Computed values

Within AM05, AgCu2GaTe4 [No. 121] (+2% biaxial strain in the (001) plane) is found to have a DOS near EF (about ±0.2 eV) of 0.604 states/eV per atom. Within r2SCAN+D3(BJ), C3H20Cl2N2O5Pt [No. 2] (at 1 GPa) (remark: doubtful: two programs disagree under rVV10) is found to have a relative volume variation of -5.456 %. MgCdHg2Se4 [Pmm2] was studied in B3LYP, where its calculated band gap Eg equals 1.31 eV. Within r²SCAN, Y3ScPt4Ag4 [No. 8] (+3.6% uniaxial strain along [100]) is found to have a mean atomic volume of 19.9 Å³ per atom. CuF2 [No. 205] was studied in HSE, where its maximum spin magnetic moment on a single atom equals 0.756 μ_B. As measured, CuF2 (monoclinic distorted rutile, P21/c) has an ordered moment of 0.75 μB (for Cu, neutron powder diffraction). Within r²SCAN, Cd2Hg2STe3 [No. 156] (+1% biaxial strain in the (0001) plane, other dimensions held) is found to have an avg. NN distance rNN of 2.748 Å, a shortest Hg–X distance (X in the first shell) of 2.721 Å and a d_max from Hg to its first coordination shell of 2.862 Å. Ni4Co4Si3Ge [Pm] was studied in r²SCAN, where its average of the 13 shortest interatomic distances from the Ni site equals 2.527 Å. Within SevenNet-0 (machine-learned potential), Sr2IrCoSi2 [P-4m2] (remark: doubtful: it relaxed to a cell whose proportions differ from the given one's by over 8%) is found to have a heat of formation of -0.62 eV per atom. Within r2SCAN+rVV10, CO2 [R-3c] is found to have a mean atomic volume of 13.5 Å³ per atom. In the lab, CO2 (Pa-3) shows a volume of 14.82 Å³/atom (150 K, diffraction). InGaAlSb3 [P1] (Cm order) was studied in GGA-PBEsol, where its mass density equals 5.998 g/cm^3 and its avg. NN distance rNN equals 2.735 Å. C18H10Cl2P2O4 [No. 14] was studied in rVV10, where its incompressibility equals 14 GPa. Within PET-OMat-S (machine-learned potential), Mn4FeAl5 [No. 123] (remark: doubtful: it relaxed to a cell whose proportions differ from the given one's by over 8%) is found to have a lowest optical-branch frequency at the BZ center (negative for an imaginary mode) of 89.07 cm^-1. Ta11W [No. 65] was studied in EAM (force field), where its mean atomic volume equals 17.8 Å³ per atom. Within GGA-PBEsol, CsY2TlTe4 [No. 187] is found to have a conduction-band effective mass of 0.49 m_e. Within BEEF-vdW, Cu3InO6 [No. 65] is found to have a DOS near EF (about ±0.2 eV) of 0.616 states/eV per atom, a spin polarization near the Fermi level of -1.01 % and a maximum spin magnetic moment on a single atom of 0.444 μ_B. Within GGA-PBEsol, NiTaNb2W4 [No. 12] (-2% biaxial strain in the (001) plane) is found to have a DOS near EF (about ±0.2 eV) of 0.769 states/eV per atom, a total energy per atom referenced to zero strain of 16.36 meV per atom and an average in-plane normal stress (+ tensile, − compressive) of -8.502 GPa.